DFT results

In experiments on ZnAu3 (Cmce), the volume is 16.26 Å³/atom (diffraction). With PET-OMAD-S (machine-learned potential), we obtain for ZnAu3 [Pm-3m] a volume per atom of 16.1 Å³/atom.
With MACE-MPA-0 (machine-learned potential), we obtain for In3B2P2As3 [#160] a volume per atom of 22.2 Å³/atom.
Experimentally, Mg4P6N12S (I-43m) has a volume of 12.37 Å³/atom (diffraction). With LDA, we obtain for Mg4P6N12S [#217] a volume per atom of 12.3 Å³/atom.
With rVV10, we obtain for TaWSe2Te2 [P3m1] a volume per atom of 24.7 Å³/atom.
With PBEsol, we obtain for SrMgZnGa2 [#119] (external pressure of 2 GPa) a volume per atom of 20.6 Å³/atom.
Experimentally, unstrained WN (P-6m2) has a volume of 10.23 Å³/atom (diffraction). With r2SCAN, we obtain for δ-WN [#187] (-1% biaxial strain parallel to (10-10)) a volume per atom of 10.0 Å³/atom.
With rSCAN, we obtain for W2AlSb3 [#115] a volume per atom of 19.6 Å³/atom.
With r2SCAN, we obtain for BaMn2Bi2 [#139] (external pressure of 0.5 GPa) a volume per atom of 29.6 Å³/atom.